r2SCAN meta-GGA gives NaBeP (space group P63/mmc) a mean atomic volume of 17.1 Å³ per atom.
r2SCAN meta-GGA gives trigonal SnCuThH (space group P3m1) a crystal density of 9.55 g/cm^3, a ΔE vs. competing phases of -46 meV per atom, a cohesive energy of 4.43 eV atom⁻¹ and a DOS at the Fermi level of 0.01 per eV per atom.
HSE06 hybrid DFT gives B1 lithium chloride a calculated minimum direct band gap of 7.78 eV and a crystal density of 2.11 g/cm^3. In experiments on LiCl (Fm-3m), the band gap is 9.4 eV and the density is 2.068 g/cm³ (rock salt, 295 K, X-ray density).
r²SCAN+rVV10 predicts that rhombohedral ThB2C (space group R-3m) has a solar-weighted absorptance of a planar surface of 51 %, a −ε′/ε″ (633 nm) of 0.00 and a R(633 nm) of 48 %.
DFT (PBEsol) predicts that tetragonal RuLaGe3 (space group I4mm) has a crystal density of 7.82 g/cm^3 and a DOS at the Fermi level of 0.40 per eV per atom.
r²SCAN+rVV10 gives orthorhombic BiPb2TlTe4 (space group Cmmm) a lowest optic-mode frequency ω_opt,min of 25 1/cm and a frequency of the highest optical mode at the Γ point (LO–TO splitting included) of 125 1/cm.
r2SCAN meta-GGA gives Sr2Pt (space group R-3m) a solar-weighted absorptance of a planar surface of 51 %, a −ε′/ε″ (633 nm) of 0.67, a R(633 nm) of 60 % and a daylight transmittance at a film thickness of 10 nm of 63 %.
rev-vdW-DF2 gives cubic sodium tantalum oxide (space group Pm-3m) a crystal density of 6.72 g/cm^3 and a ΔE vs. competing phases of 25 meV per atom. When NaTaO3 (Pnma) is measured, the density is 7.127 g/cm³ (single crystal).